1. Rb2ZrF6 [P-3m1, #164]: PET-MAD-S 1.6 (machine-learned potential) V/N 17 Å^3/atom; vs observed: volume = 17.60 Å³/atom (diffraction)
2. TiSi3C4 [P3m1, #156], neutral Ti_i, 32-atom host supercell, chemical potentials taken from the elemental phases: SevenNet-0 (machine-learned potential) defect formation energy 1.5 eV
3. ferroelectric LiTaO3 [R3c], neutral Li-on-Ta antisite, 40-atom cell: DFT (PBE) total spin magnetic moment of the cell 4 μ_B, max. atomic spin moment ms 0.746 μ_B
4. TlCuZrN2 [P-4m2, #115], neutral Zr_i, 40-atom host supercell, chemical potentials taken from the elemental phases: DFT (PBEsol) (remark: doubtful) defect formation energy -2.9 eV